DFT results

In$_{2}$AuIrMg$_{4}$ in P$\bar{6}$m2
functional: DFT-r2SCAN
enthalpy of formation: -0.38 eV/atom

indium antimonate (InSbO$_{4}$) in P2$_{1}$/c
functional: GAM
remark: doubtful
mean electronic dielectric constant ε$_{∞}$: 4.337
isotropically averaged refractive index n(λ → ∞): 2.083

AuLi$_{2}$NaI$_{4}$ in I$\bar{4}$2m
functional: r2SCAN+SOC
calculated energy band gap: 2.64 eV

Ce6IrO12 in R-3
functional: DFT-PBEsol
V/N: 14.3 A^3/atom

Al$_{10}$MoW in P312
functional: DFT-r2SCAN
a-axis lattice constant: 4.869 Å
lattice parameter c: 8.837 Å
ρ$_{calc}$: 5.030 g/cm^3
average distance from each atom to its closest neighbor: 2.737 Å

PtSrSO$_{6}$ in P312
functional: DFT-PBEsol
remark: doubtful
electron effective mass: 3.34 m0

Ag$_{3}$Pd$_{2}$ in R$\bar{3}$m
functional: DFT-PBEsol
V/N: 15.7 A^3/atom

Be4Se3S in Amm2
functional: DFT-HSE06
calculated energy band gap: 3.60 eV

Ag3Au2Sn in C2
functional: AM05
enthalpy of formation: -0.08 eV/atom

RbSbO$_{2}$ in C2/c
functional: DFT-r2SCAN
average distance from Sb to its 4 nearest neighbors: 2.077 Å

scandium tantalate (ScTaO$_{4}$) in I$\bar{4}$m2, -0.75% uniaxial strain along [001]
functional: DFT-HSE06
calculated min. direct gap: 3.971 eV

AgPd$_{2}$W in P4/mmm, -0.75% biaxial strain in the (001) plane
functional: TPSS
calculated energy band gap: 0.00 eV

Ge$_{5}$SiN$_{8}$ in F$\bar{4}$3m, -0.75% biaxial strain in the (111) plane
functional: DFT-HSE06
calculated energy band gap: 3.32 eV

K2NiF4-type Ca2SiO4 in I4/mmm, +1% biaxial strain in the (100) plane
functional: BEEF-vdW
V/N: 11.1 A^3/atom
measured: unstrained Ca2SiO4 (P21/c): volume = 12.24 Å³/atom (diffraction)

GaPt$_{2}$Hf in P6$_{3}$/mmc
functional: PET-MAD-S 1.6 (machine-learned potential)
V/N: 17.0 A^3/atom

Zn$_{4}$BeSeTe$_{4}$ in Imm2, +1% biaxial strain in the (100) plane
functional: DFT-HSE06
calculated energy band gap: 2.28 eV